Simulation summary

- NaAl(CO3)2 (R-3): r2SCAN+rVV10 shear modulus 55 GPa, Young's modulus 137 GPa
- CrReO6 (P1): r2SCAN meta-GGA shear modulus 25.5 GPa, Young's modulus 62 GPa
- CsCeCdSe3 (Cmcm): r2SCAN meta-GGA shear modulus 13 GPa, Young's modulus 32 GPa
- PbICl (Pnma): r2SCAN+rVV10 shear modulus 12 GPa, Young's modulus 32 GPa
- KInTe2 (I4/mcm): r2SCAN+rVV10 shear modulus 14 GPa, Young's modulus 35 GPa
- CsAgHgO2 (C2/c), spin-restricted: r2SCAN+rVV10 shear modulus 9 GPa, Young's modulus 24 GPa
- MnFeB (P4/mbm): r2SCAN meta-GGA shear modulus 154 GPa, Young's modulus 356 GPa
- Ni2NbAl (Fm-3m): r2SCAN meta-GGA shear modulus 61 GPa, Young's modulus 165 GPa
- GdTaNb3C5 (R3m): r2SCAN meta-GGA shear modulus 187 GPa, Young's modulus 454 GPa
- V2Ni3 (Immm): r2SCAN meta-GGA shear modulus 94 GPa, Young's modulus 247 GPa
- YNiBeSi2 (I-4m2): r2SCAN meta-GGA shear modulus 87 GPa, Young's modulus 214 GPa
- WFeSi (Pnma), spin-restricted: r2SCAN meta-GGA shear modulus 138 GPa, Young's modulus 358 GPa
- KLi2BAs2 (I4/mmm): r2SCAN meta-GGA shear modulus 9 GPa, Young's modulus 24 GPa
- Mg2InGaO5 (P63mc): r2SCAN meta-GGA shear modulus 61 GPa, Young's modulus 162 GPa
- TiReP (Pnma), spin-restricted: r2SCAN meta-GGA shear modulus 107 GPa, Young's modulus 280 GPa
- LaCuGeSe4 (I-4): r2SCAN+rVV10 shear modulus 21.3 GPa, Young's modulus 56 GPa
- Tl4GeTe3 (Cc): r2SCAN+rVV10 shear modulus 12 GPa, Young's modulus 31 GPa
- Na6Mg(SO4)4 (P21/c): r2SCAN+rVV10 shear modulus 27 GPa, Young's modulus 67 GPa
- CsNaS (P4/nmm): r2SCAN meta-GGA shear modulus 11.8 GPa, Young's modulus 30 GPa
- full-Heusler ScPd2Sn: r2SCAN meta-GGA shear modulus 38 GPa, Young's modulus 103 GPa
- Sr3SnSe4 (P4/mmm): r2SCAN+rVV10 shear modulus 29 GPa, Young's modulus 73 GPa
- HoIn3 (Pm-3m): r2SCAN meta-GGA shear modulus 27 GPa, Young's modulus 71 GPa
- LiCoO2 (Fd-3m): r2SCAN+U shear modulus 114 GPa, Young's modulus 281 GPa; vs experiment: LiCoO2 (R-3m): shear modulus 80 GPa (pulse-echo ultrasound), Young's modulus 191 GPa (nanoindentation)
- Cs2AgTaS4 (Fddd): r2SCAN+rVV10 shear modulus 8 GPa, Young's modulus 20 GPa